Simulation summary

With r2SCAN+D4, we obtain for (H2OCl)(SO3Cl) (Cm) a strongest IR peak position of 2686 cm⁻¹, an integrated intensity of the strongest infrared band of 5497 km/mol per formula unit, a volume-normalized sum of all IR mode intensities of 93.85 km/mol per Å³ and a maximum phonon frequency ω<sub>max</sub> at the Gamma point (no NAC) of 2774 cm⁻¹. With PBEsol+U, we obtain for MnO (I-4m2) a strongest IR peak position of 394 cm⁻¹, an integrated intensity of the strongest infrared band of 734 km/mol per formula unit, a volume-normalized sum of all IR mode intensities of 38.79 km/mol per Å³, a strength of the most intense infrared absorption line normalised to the summed strength of all lines of 71 % and a maximum phonon frequency ω<sub>max</sub> at the Gamma point (no NAC) of 394 cm⁻¹. When MnO (rock salt, paramagnetic, Fm-3m) is measured, the highest zone-centre phonon is 262.1 cm⁻¹ (300 K, inelastic neutron scattering).